NbAgCs2S4 (No. 70) | r2SCAN | average volume per atom 33.2 A^3/atom [experiment: volume = 32.21 Å³/atom (diffraction)]
Ca3Nb3Ir6AlZn2 (F222) | PBEsol | average volume per atom 18.8 A^3/atom
Ga2Au6Ag2Sb (No. 8) | MACE-MPA-0 (machine-learned potential) | average volume per atom 18.7 A^3/atom
Sr2AsCl (No. 166) | MACE-MPA-0 (machine-learned potential) | average volume per atom 32.2 A^3/atom
Sc5As4S (No. 87) | PET-OMat-S (machine-learned potential) | average volume per atom 20.1 A^3/atom
AlPt2 (No. 62) | PET-OMat-S (machine-learned potential) | average volume per atom 14.9 A^3/atom
CoRu5Nb3Ta (No. 8) | PET-OMat-S (machine-learned potential) | average volume per atom 15.4 A^3/atom
RhNaS2 (No. 164) | AM05 | average volume per atom 17.7 A^3/atom
Ir2LaB2C (No. 139) | r2SCAN+SOC | average volume per atom 13.1 A^3/atom
Ag3Rb3As2 (No. 166) | HSE06 | average volume per atom 31.0 A^3/atom
HfMoSi (P-62m) | MACE-MPA-0 (machine-learned potential) | average volume per atom 16.4 A^3/atom
Cd3Se2S (No. 22) | PET-OMat-S (machine-learned potential) | average volume per atom 28.6 A^3/atom
IrCo3Ti4As4 (No. 215) | SevenNet-l3i5+D3(BJ) (machine-learned potential) | average volume per atom 15.3 A^3/atom
Sn3Ni3CaBa2Ge6 (No. 42) | PBEsol | average volume per atom 20.8 A^3/atom
Rb6TeSF2 (Fm-3m) | PET-MAD-S 1.6+D3(BJ) (machine-learned potential) | average volume per atom 30.9 A^3/atom
Sn4Se3SC4N4F4 (No. 6) | r2SCAN+rVV10 | average volume per atom 20.1 A^3/atom